Simulation summary

Within RPA, gallium trichloride (C2/m) (cell and ions relaxed in r2SCAN+rVV10) is found to have a crystal cohesive energy of 2.85 eV per atom. Experiment gives GaCl3 (phase not stated) a cohesive energy of 2.97 eV per atom (heats of formation). Within DFT-LDA, mercury indium sulfide (Fd-3m) is found to have a mean atomic volume of 22.3 Å^3/atom. In experiments on HgIn2S4 (Fd-3m), the volume is 22.57 Å³/atom (diffraction). cesium thiocyanate (Pnma) was studied in r2SCAN+D4, where its elastic stiffness constant C<sub>33</sub> equals 29.5 GPa, its elastic stiffness constant C<sub>44</sub> equals 2.8 GPa and its elastic stiffness constant C<sub>66</sub> equals 3.6 GPa. Within revPBE, Cs<sub>2</sub>MgGe<sub>3</sub>Se<sub>8</sub> (P2<sub>1</sub>2<sub>1</sub>2<sub>1</sub>) (remark: it relaxed far from the starting structure) is found to have a lattice constant a of 7.963 Å, a unit-cell parameter b of 14.967 Å and a lattice constant c of 18.371 Å. Experiment gives it a = 7.663, b = 12.724, c = 17.772 Å (293 K, diffraction, on the paper's own axes).